Calculated properties

Within r2SCAN, monoclinic CuRhCa3 [P2_1/m] (-1.6% biaxial strain in the (100) plane) is found to have a lattice parameter a of 7.837 Å, a b-axis length of 4.189 Å, a c-axis length of 8.017 Å, a theoretical density of 3.911 g/cm^3, an average nearest-neighbor distance of 2.821 Å and a minimum first-shell coordination distance d_min of Cu of 2.327 Å.
Within r2SCAN, MnTiO3-II (at 2.5 GPa) is found to have a lattice parameter a of 5.156 Å, a c-axis length of 13.73 Å, a theoretical density of 4.754 g/cm^3, an average nearest-neighbor distance of 1.912 Å, a minimum first-shell coordination distance d_min of O of 1.870 Å and a longest O bond length in the first coordination shell of 2.235 Å. As measured, MnTiO3 (II, R3c) at ambient pressure has a = 5.205, c = 13.699 Å (298 K). As measured, MnTiO3 (LiNbO3 structure (MnTiO3-II), R3c) at ambient pressure has a density of 4.68 g/cm³.
orthorhombic TiLiNO [Pmmn] was studied in PBEsol, where its lattice parameter a equals 2.948 Å, its b-axis length equals 4.049 Å, its c-axis length equals 6.011 Å, its theoretical density equals 3.925 g/cm^3 and its average nearest-neighbor distance equals 2.009 Å.
Within HSE06, Cs4IrS4 [C2/m] (+1.5% uniaxial strain along [100]) (remark: not the ground state) is found to have a lattice parameter a of 11.44 Å, a b-axis length of 7.996 Å, a c-axis length of 7.363 Å, a theoretical density of 4.293 g/cm^3, an average nearest-neighbor distance of 2.822 Å and a minimum first-shell coordination distance d_min of Cs of 3.463 Å.
Cu3Pd3In2SnSb [Pm] (+1.5% biaxial strain in the (001) plane) was studied in r2SCAN, where its lattice parameter a equals 5.497 Å, its b-axis length equals 4.439 Å, its c-axis length equals 7.469 Å, its theoretical density equals 8.928 g/cm^3, its average nearest-neighbor distance equals 2.628 Å and its minimum first-shell coordination distance d_min of Sb equals 2.473 Å.
Within r2SCAN+D3(BJ), trigonal CrCl6 [P-31m] (remark: doubtful) is found to have a lattice parameter a of 5.924 Å.
Ir2AgCu3Al2 [R3m] (-1% biaxial strain in the (0001) plane) was studied in r2SCAN, where its lattice parameter a equals 4.203 Å, its c-axis length equals 20.65 Å, its theoretical density equals 11.62 g/cm^3, its average nearest-neighbor distance equals 2.521 Å, its minimum first-shell coordination distance d_min of Ag equals 2.546 Å and its longest Ag bond length in the first coordination shell equals 2.611 Å.
Within PBEsol, Mn3Pt4Ni4 [Immm] (-2.25% biaxial strain in the (001) plane) (remark: not the ground state) is found to have a lattice parameter a of 2.634 Å, a b-axis length of 3.451 Å, a c-axis length of 29.98 Å, a theoretical density of 14.38 g/cm^3, an average nearest-neighbor distance of 2.532 Å and a minimum first-shell coordination distance d_min of Mn of 2.487 Å.
Within PBEsol, Cr2TiW2N5 [P3m1] (+2% biaxial strain in the (0001) plane) is found to have a lattice parameter a of 2.853 Å, a c-axis length of 13.40 Å, a theoretical density of 10.36 g/cm^3, an average nearest-neighbor distance of 2.107 Å, a minimum first-shell coordination distance d_min of Ti of 2.134 Å and a longest Ti bond length in the first coordination shell of 2.189 Å.
rhombohedral Si9C7 [R3m] (at 2 GPa) was studied in r2SCAN+rVV10, where its lattice parameter a equals 2.810 Å, its c-axis length equals 78.82 Å, its theoretical density equals 3.114 g/cm^3, its average nearest-neighbor distance equals 1.873 Å, its minimum first-shell coordination distance d_min of Si equals 1.766 Å and its longest Si bond length in the first coordination shell equals 2.977 Å.
Within PBEsol, NaCl-type NpS is found to have a lattice parameter a of 5.395 Å, a theoretical density of 11.38 g/cm^3, an average nearest-neighbor distance of 2.698 Å, a minimum first-shell coordination distance d_min of S of 2.698 Å and a longest S bond length in the first coordination shell of 2.698 Å. Experimentally, it has a = 5.527 Å (NaCl type, 298 K).
tetragonal In8IrLa2 [P4/mmm] (-2% uniaxial strain along [110]) was studied in r2SCAN, where its lattice parameter a equals 4.701 Å, its c-axis length equals 12.48 Å, its theoretical density equals 8.362 g/cm^3, its average nearest-neighbor distance equals 3.049 Å, its minimum first-shell coordination distance d_min of In equals 2.773 Å and its longest In bond length in the first coordination shell equals 3.383 Å. Experiment gives In8IrLa2 (P4/mmm) a = 4.703, c = 12.36 Å (powder X-ray diffraction of In-flux-grown crystals).
Within r2SCAN, Mg2Pt4B [Cmmm] (at 9 GPa) is found to have a lattice parameter a of 4.115 Å, a b-axis length of 11.71 Å, a c-axis length of 4.138 Å, a theoretical density of 13.99 g/cm^3, an average nearest-neighbor distance of 2.268 Å and a minimum first-shell coordination distance d_min of B of 2.057 Å.
Within r2SCAN, cubic CoFe3N4 [P-43m] is found to have a lattice parameter a of 4.209 Å, a theoretical density of 6.292 g/cm^3 and an average nearest-neighbor distance of 1.818 Å.
trigonal NbTaSrBa3O9 [P3m1] was studied in HSE06, where its lattice parameter a equals 5.938 Å, its c-axis length equals 7.673 Å, its theoretical density equals 6.503 g/cm^3, its average nearest-neighbor distance equals 2.161 Å, its minimum first-shell coordination distance d_min of Ba equals 2.826 Å and its longest Ba bond length in the first coordination shell equals 2.971 Å.
Within r2SCAN, orthorhombic CuSrSe2 [Cmcm] (-1.2% biaxial strain in the (001) plane) is found to have a lattice parameter a of 4.235 Å, a b-axis length of 20.20 Å, a c-axis length of 4.820 Å, a theoretical density of 4.980 g/cm^3, an average nearest-neighbor distance of 2.514 Å and a minimum first-shell coordination distance d_min of Cu of 2.319 Å.
orthorhombic AlAg2 [Cmmm] (-0.5% uniaxial strain along [010]) was studied in r2SCAN, where its lattice parameter a equals 4.189 Å, its b-axis length equals 12.41 Å, its c-axis length equals 3.791 Å, its theoretical density equals 8.177 g/cm^3, its average nearest-neighbor distance equals 2.782 Å and its minimum first-shell coordination distance d_min of Al equals 2.769 Å. When unstrained AlAg2 (Mg type (hP2), P63/mmc) is measured, the density is 8.12 g/cm³.
hexagonal CuNb2 [P6_3/mmc] (at 20 GPa) was studied in r2SCAN, where its lattice parameter a equals 4.367 Å, its c-axis length equals 5.283 Å, its theoretical density equals 9.492 g/cm^3, its average nearest-neighbor distance equals 2.561 Å, its minimum first-shell coordination distance d_min of Cu equals 2.521 Å and its longest Cu bond length in the first coordination shell equals 2.846 Å.
Within r2SCAN, orthorhombic ZnCu2GeS4 [Ama2] is found to have a lattice parameter a of 7.511 Å, a b-axis length of 7.505 Å, a c-axis length of 10.52 Å, a theoretical density of 4.405 g/cm^3 and an average nearest-neighbor distance of 2.264 Å. Experiment gives ZnCu2GeS4 (orthorhombic, Pmn21) a density of 4.37 g/cm³.
Within r2SCAN+D3(BJ), tetragonal NbSiSe [P4/nmm] is found to have a lattice parameter a of 3.418 Å, a c-axis length of 9.323 Å, a theoretical density of 6.096 g/cm^3, an average nearest-neighbor distance of 2.582 Å, a minimum first-shell coordination distance d_min of Se of 2.705 Å and a longest Se bond length in the first coordination shell of 2.705 Å.
Within r2SCAN, tetragonal Ag2LaO4 [I4_1/a] (+1.5% biaxial strain in the (001) plane) is found to have a lattice parameter a of 6.176 Å, a c-axis length of 10.29 Å, a theoretical density of 7.086 g/cm^3, an average nearest-neighbor distance of 2.138 Å, a minimum first-shell coordination distance d_min of Ag of 2.069 Å and a longest Ag bond length in the first coordination shell of 2.080 Å.
Within PBEsol, orthorhombic Cr2VTiN4 [Pmm2] (remark: doubtful) is found to have a lattice parameter a of 2.953 Å, a b-axis length of 4.109 Å, a c-axis length of 5.713 Å, a theoretical density of 6.201 g/cm^3, an average nearest-neighbor distance of 2.032 Å and a minimum first-shell coordination distance d_min of Cr of 2.010 Å.
orthorhombic AlAsO4 [C222_1] was studied in HSE06, where its lattice parameter a equals 7.307 Å, its b-axis length equals 7.312 Å, its c-axis length equals 7.250 Å, its theoretical density equals 2.845 g/cm^3 and its average nearest-neighbor distance equals 1.686 Å. Experimentally, AlAsO4 (trigonal, P3121) has a density of 3.36 g/cm³ (293 K, X-ray density).
rhombohedral Pd3IrY2 [R-3m] was studied in r2SCAN, where its lattice parameter a equals 5.333 Å, its c-axis length equals 13.43 Å, its theoretical density equals 10.38 g/cm^3 and its average nearest-neighbor distance equals 2.828 Å.
Within PBEsol, tetragonal Ir4Fe5 [I4/mmm] (remark: not the ground state) is found to have a lattice parameter a of 7.796 Å, a c-axis length of 3.614 Å, a theoretical density of 15.85 g/cm^3, an average nearest-neighbor distance of 2.550 Å, a minimum first-shell coordination distance d_min of Fe of 2.521 Å and a longest Fe bond length in the first coordination shell of 2.637 Å.
Within HSE06+D3, monoclinic C3H8ClNO4 [P2_1/c] (at 1 GPa) is found to have a lattice parameter a of 7.968 Å, a b-axis length of 7.820 Å, a c-axis length of 9.529 Å, a theoretical density of 1.790 g/cm^3, an average nearest-neighbor distance of 1.169 Å and a minimum first-shell coordination distance d_min of N of 1.023 Å. As measured, C3H8ClNO4 (P21/c) has a = 8.1, b = 8.269, c = 9.997 Å (single crystal, 293 K, single-crystal X-ray diffraction, on the paper's own axes).
Within PBEsol, NpNi2Ge2 [P4/mmm] (+1% uniaxial strain along [001]) is found to have a lattice parameter a of 3.954 Å, an average nearest-neighbor distance of 2.477 Å and a longest Ni bond length in the first coordination shell of 2.331 Å.
Within r2SCAN, monoclinic Zr2Hf3N4 [C2/m] (at 7.5 GPa) is found to have a lattice parameter a of 10.49 Å, a b-axis length of 3.168 Å, a c-axis length of 7.841 Å, a theoretical density of 11.29 g/cm^3, an average nearest-neighbor distance of 2.208 Å and a minimum first-shell coordination distance d_min of Hf of 2.193 Å.
Within r2SCAN, trigonal Sn2FeBa3O9 [P-3m1] (at 5 GPa) is found to have a lattice parameter a of 5.703 Å, a c-axis length of 6.996 Å, a theoretical density of 7.155 g/cm^3, an average nearest-neighbor distance of 2.155 Å, a minimum first-shell coordination distance d_min of O of 1.951 Å and a longest O bond length in the first coordination shell of 2.066 Å.
orthorhombic Al2MnGe [Cmcm] was studied in PBEsol, where its lattice parameter a equals 3.823 Å, its b-axis length equals 7.662 Å, its c-axis length equals 7.881 Å, its theoretical density equals 5.223 g/cm^3, its average nearest-neighbor distance equals 2.479 Å and its minimum first-shell coordination distance d_min of Al equals 2.568 Å.
2H-WTe2 [P63/mmc] was studied in r2SCAN+rVV10, where its lattice parameter a equals 3.545 Å, its c-axis length equals 14.24 Å, its theoretical density equals 9.405 g/cm^3, its average nearest-neighbor distance equals 2.726 Å, its minimum first-shell coordination distance d_min of Te equals 2.726 Å and its longest Te bond length in the first coordination shell equals 2.726 Å. Measurements on WTe2 (orthorhombic, Pmn21) find a density of 9.43 g/cm³ (298 K).
Within r2SCAN, orthorhombic ZnTi2O [Cmcm] is found to have a lattice parameter a of 2.912 Å, a b-axis length of 16.78 Å, a c-axis length of 4.084 Å, a theoretical density of 5.895 g/cm^3 and an average nearest-neighbor distance of 2.173 Å.